* FeIn2Te4 in Cm, No. 8: DFT (r2SCAN) theoretical least direct gap 0.58 eV
* BiZn2FeO5 in P63/mmc: r2SCAN+U theoretical least direct gap 1.07 eV
* GaSb3O6 in R3c, No. 161: r2SCAN+rVV10 theoretical least direct gap 3.91 eV
* NaAl(CO3)2 in R-3, No. 148: hybrid DFT (HSE06) theoretical least direct gap 7.48 eV
* Sc2Te3 in P21/m: r2SCAN+rVV10 theoretical least direct gap 0.48 eV
* wurtzite cobaltous oxide: r2SCAN+U theoretical least direct gap 1.33 eV
* HgCrO4 in Cmcm: hybrid DFT (HSE06) theoretical least direct gap 2.73 eV, theoretical band gap with spin-orbit coupling 2.69 eV
* Rh2WO6 in P321, No. 150: r2SCANh theoretical least direct gap 2.31 eV, theoretical band gap with spin-orbit coupling 2.15 eV, density 8.49 g/cm³, energy above competing phases 17 meV/atom
* MnSc2In2Al3O12 in P-6m2: hybrid DFT (HSE06) theoretical least direct gap 2.86 eV
* Sb2Se2S in Pnma: hybrid DFT (HSE06) theoretical least direct gap 1.58 eV; vs experiment: Sb2Se2S (alloy, Pnma): band gap = 1.25 eV (nanostructure, optical absorption)
* SiO2 in Ama2: hybrid DFT (HSE06) theoretical least direct gap 7.57 eV; vs experiment: SiO2 (P42/mnm): optical gap = 8.75 eV (single crystal, 290 K, optical absorption threshold)
* Mg2NbN3 in R3c, No. 161: DFT (r2SCAN) theoretical least direct gap 2.23 eV
* InTiF4 in Pna21: r2SCAN+U theoretical least direct gap 2.19 eV
* Cu2HfF8 in I422, No. 97: r2SCAN+U theoretical least direct gap 3.80 eV
* HfGeF8 in Cccm, No. 66: r2SCAN+rVV10 theoretical least direct gap 6.93 eV
* Cs2Se2O7 in P21, No. 4: hybrid DFT (HSE06) theoretical least direct gap 5.58 eV, theoretical band gap with spin-orbit coupling 5.45 eV
* GaAlS3 in Cc, No. 9: r2SCANh theoretical least direct gap 3.43 eV, theoretical band gap with spin-orbit coupling 3.43 eV, density 2.93 g/cm³, energy above competing phases 10 meV/atom
* Rb4NaGeO3(NH)(NH2) in C2/c, No. 15: hybrid DFT (HSE06) theoretical least direct gap 3.43 eV
* ZrMo2O8 in C2/c: hybrid DFT (HSE06) theoretical least direct gap 4.45 eV
* baddeleyite-type hafnium(IV) oxide: hybrid DFT (HSE06) theoretical least direct gap 5.77 eV, theoretical band gap with spin-orbit coupling 5.69 eV; vs experiment: smallest direct gap = 5.61 eV (monoclinic, powder, 300 K, diffuse reflectance), band gap = 5.8 eV (monoclinic)
* Ba4MnFeWSbO12 in P42mc, No. 105: hybrid DFT (HSE06) theoretical least direct gap 2.05 eV
* Ag3Cl2F in I4/mmm, No. 139: hybrid DFT (HSE06) theoretical least direct gap 3.75 eV, theoretical band gap with spin-orbit coupling 2.07 eV
* BiRhO3 in R3c, No. 161: hybrid DFT (HSE06) theoretical least direct gap 2.36 eV
* KMgAs in P4/nmm, No. 129: hybrid DFT (HSE06) theoretical least direct gap 2.07 eV, theoretical band gap with spin-orbit coupling 1.94 eV